Calculated properties

We ran GGA-PBEsol on a chlorine substitutional on selenium (next to 1 Pt and 2 Zr) in a sheet of Pt1 S2 Se2 Zr1 (dopant: Cl, 8.33%) and found that its theoretical widest gap near the Fermi level is 0.326 eV and its theoretical gap between filled and empty levels is 0.000 eV. We ran GGA-PBE on Sb substituting for Sn in CdZnSnGeO6 [R3] (1 in 4) and found that its theoretical widest gap near the Fermi level is 1.304 eV and its theoretical gap between filled and empty levels is 0.000 eV. Experimentally, undoped Si3N4 (amorphous) has a band gap of 5.0 eV (298 K). When C substituting for N (site 1 of 2) in beta-Si3N4 [P63/m] (1 in 24) is calculated with GGA-PBE, the theoretical widest gap near the Fermi level is 2.625 eV and the theoretical gap between filled and empty levels is 1.080 eV. We ran HSEsol on a neutral Se vacancy (site 2 of 2) in KNaLi2Se2 [P4mm] (24-atom cell) and found that its theoretical widest gap near the Fermi level is 1.585 eV and its theoretical gap between filled and empty levels is 0.879 eV. We ran PBE+D3(BJ) on a neutral C vacancy (site 3 of 3) in SnSi4C5 [I-4m2] (50-atom cell) and found that its theoretical widest gap near the Fermi level is 0.597 eV and its theoretical gap between filled and empty levels is 0.597 eV. We ran HSE on a zinc substitutional on indium (site 3 of 3) in Al2 Ga1 In3 N6 [P3m1] (1/9 substitution) and found that its theoretical widest gap near the Fermi level is 1.326 eV and its theoretical gap between filled and empty levels is 0.000 eV. Measurements on Ir1 S2 (Pnma) find an optical gap of 0.9 eV (300 K, direct). When Ir1 S2 [Pnma] is calculated with PBE0, the theoretical widest gap near the Fermi level is 1.745 eV and the theoretical gap between filled and empty levels is 1.745 eV. Experimentally, MoO3 (Pnma) has a band gap of 2.9 eV. We ran HSE06@PBE on beta′-MoO$_3$ and found that its theoretical widest gap near the Fermi level is 3.001 eV and its theoretical gap between filled and empty levels is 3.001 eV. In the lab, undoped GeO2 (amorphous) shows an optical gap of 5.6 eV (absorption edge, fused glass). We ran rev-vdW-DF2 on a neutral Ge vacancy in GeO2 [P43212] (24-atom cell) and found that its theoretical widest gap near the Fermi level is 1.347 eV and its theoretical gap between filled and empty levels is 1.081 eV. Experimentally, KTa0.5Nb0.5O3 (alloy) has a band gap of 3.6 eV. We ran r²SCAN on K2TaNbO6 [Pm] and found that its theoretical widest gap near the Fermi level is 2.463 eV and its theoretical gap between filled and empty levels is 2.463 eV. When a bismuth substitutional on manganese in Mn1 Rb2 S2 [Ibam] (1/6 substitution) is calculated with HSE (remark: not the ground state), the theoretical widest gap near the Fermi level is 1.275 eV, the theoretical gap between filled and empty levels is 1.275 eV, the net spin moment of the cell is 26 μB and the largest spin moment on one atom is 4.315 μB. When a rubidium substitutional on potassium (14-fold site) in H4 K2 N1 P1 [Pm] (1/8 substitution) is calculated with HSE06@PBE, the theoretical widest gap near the Fermi level is 3.044 eV and the theoretical gap between filled and empty levels is 3.044 eV. When a silicon substitutional on antimony in a sheet of Bi1 Sb1 Te3 (doped with 14.3% silicon, biaxially strained in-plane by +0.8%) is calculated with WC, the theoretical widest gap near the Fermi level is 0.314 eV and the theoretical gap between filled and empty levels is 0.000 eV. When Ag1 Cd1 O4 V1 [Pnma] is calculated with WC, the theoretical widest gap near the Fermi level is 1.712 eV and the theoretical gap between filled and empty levels is 1.712 eV. When Ga1 In1 O3 (β-Ga2O3 type, C2/m) is measured, the band gap is 3.3 eV (approximate). We ran WC on Ga1 In1 O3 [R3c] and found that its theoretical widest gap near the Fermi level is 1.696 eV and its theoretical gap between filled and empty levels is 1.696 eV. In experiments on Cd0.5Ca0.5O (alloy, Fm-3m), the optical gap is 2.83 eV. When CaCdO2 [P4/mmm] is calculated with HSE06@PBE, the theoretical widest gap near the Fermi level is 1.762 eV and the theoretical gap between filled and empty levels is 1.762 eV.